First-principles data

| crystal | symmetry | method | enthalpy of formation [eV per atom] | experimental value |
|---|---|---|---|---|
| orthorhombic Cs₂CrO₄ | #62 | r2SCAN+D3 | -2.2 | formation enthalpy -341.57 kcal/mol (298 K) |
| monoclinic NdPO₄ | #14 | LAK | -3.3 | formation enthalpy -1965 kJ/mol (monazite, powder, 298.15 K, high temperature drop solution calorimetry) |
| CdI2-type FeI₂ | - | r2SCAN+D4 | -0.3 | formation enthalpy -116 kJ/mol (trigonal) |
| orthorhombic CsCu₂I₃ | #63 | DFT (r2SCAN) | -0.7 | - |
| Cu3SbSe3 | Pnma | revPBE | -0.1 | formation enthalpy -164 kJ/mol (at 298 K, by electromotive force measurements) |
| HfB2O5 | P21/c | DFT-PBE | -2.8 | - |
| orthorhombic As₂O₅ | - | PET-MAD (a learned potential that was trained on r2SCAN), at its own relaxed structure and not DFT's | -1.2 | formation enthalpy -1.359 eV/atom (298 K) |
| CsCl-type YRh | - | PBE0 | -1.0 | formation enthalpy -152.2 kJ/mol (powder, direct synthesis calorimetry at 1473 K) |